Calculations on Nb3KRb2O9 (space group P3m1) with HSE06 yield a computed lowest direct bandgap of 4.309 eV and an optical transition energy (median) of 9.460 eV.
Experiment gives unstrained SnPbO3 (Fd-3m) a band gap of 2.8 eV (powder, UV-vis diffuse reflectance). With rMS-RPBEl, we obtain for SnPbO3 (space group I4/mcm) (+1.5% biaxial (001) strain at constant perpendicular cell length) a computed lowest direct bandgap of 1.825 eV.
When GeSe2 (P21/c) is measured, the band gap is 2.5 eV (crystalline). Calculations on GeSe2 (space group Fdd2) with LDA yield a computed lowest direct bandgap of 1.542 eV.
Calculations on Cr2PbO5 (space group P21/m) with HSE06 (remark: not the ground state) yield a computed lowest direct bandgap of 2.464 eV and a max. atomic spin moment m_s of 1.662 μB.